DFT results

We ran r2SCAN on Zn3S2Te (space group P3m1) and found that its volume is 22 A^3/atom.
We ran BEEF-vdW on NaLi₂Ba₃SbBi₂ (space group Amm2) and found that its volume is 35 A^3/atom.
We ran HSE06 on NbTa8 (space group I4/mmm) and found that its volume is 18 A^3/atom.
When Cs2Ga2AsPO (space group Cm) is calculated with PBEsol, the volume is 25 A^3/atom.
When Ag₂SnSTe₂ (space group Cmc2₁) is calculated with HSE06, the volume is 30 A^3/atom.
We ran r2SCAN on Sc₃Te₂Se₂ (space group C2/m) and found that its volume is 25 A^3/atom.
We ran r2SCAN on MgCrAlO₄ spinel (space group Imma) and found that its volume is 10 A^3/atom.
We ran PET-OMAD-S (machine-learned potential) on Ti₈NbWN₁₀ (space group Cmmm) and found that its volume is 9 A^3/atom.
When cubic BAs is calculated with HSE06, the volume is 14 A^3/atom. Measurements on BAs (F-43m) find a volume of 13.63 Å³/atom (diffraction).
We ran PBEsol on Ag₃CuAl₂ (space group P4mm) and found that its volume is 15 A^3/atom.
We ran PBEsol on CaScPt2Al (space group I-4m2) and found that its volume is 20 A^3/atom.
When KLaNb2O6 (space group I-42m) is calculated with MACE-MPA-0 (machine-learned potential), the volume is 13 A^3/atom.
We ran PET-MAD-S 1.6 (machine-learned potential) on MgCu2I4 (space group I-42m) and found that its volume is 32 A^3/atom.
We ran PET-OMAD-S (machine-learned potential) on ScSbS (space group P4/nmm) and found that its volume is 21 A^3/atom.
We ran HSE06 on GaP (space group P4₂/mnm) and found that its volume is 21 A^3/atom. When GaP (F-43m) is measured, the volume is 20.24 Å³/atom (diffraction).
When MnFeHfSi₂ (space group I4̄m2) is calculated with SevenNet-l3i5 (machine-learned potential), the volume is 14 A^3/atom.
We ran r2SCAN on Sr₂V₂O₇ (space group C2/m) and found that its volume is 16 A^3/atom. When Sr2V2O7 (P41) is measured, the volume is 14.50 Å³/atom (diffraction).
We ran r2SCAN on ordered Cd₀.₂Zn₀.₈S₀.₄Te₀.₆ (space group Cm) and found that its volume is 26 A^3/atom.
When Ba₂CaMgGe₂ (space group Pmc2₁) is calculated with r2SCAN, the volume is 31 A^3/atom.
When ordered CsFeI₂.₅Br₀.₅ (space group Cm) is calculated with PBEsol, the volume is 40 A^3/atom.
When GdRu2B2 (space group Fddd) is calculated with r2SCAN, the volume is 14 A^3/atom.
When CaMgAu5 (space group I-4m2) is calculated with HSE06, the volume is 20 A^3/atom.
When Cs₂CdNiF₆ (space group Fm3̄m) is calculated with LDA+U (remark: not the ground state), the volume is 15 A^3/atom.
When ordered CdSiP₁.₅As₀.₅ (space group C2) is calculated with PET-MAD-S 1.6 (machine-learned potential), the volume is 22 A^3/atom.